When LaCoTeO6 [P312, #149] is calculated with DFT (r2SCAN), the calculated energy gap is 2.29 eV. We ran DFT (r2SCAN) on C14 SrMg2 and found that its calculated energy gap is 0.00 eV. We ran HSE06+D3 on ordered W0.5Mo0.5SeS [P-3m1, #164] and found that its calculated energy gap is 1.21 eV. In experiments on W0.5Mo0.5SeS (alloy, P63/mmc), the optical gap is 1.74 eV (nanostructure, UV-Vis absorbance). We ran hybrid DFT (HSE06) on YCuSnSe3 [R3m] and found that its calculated energy gap is 1.13 eV.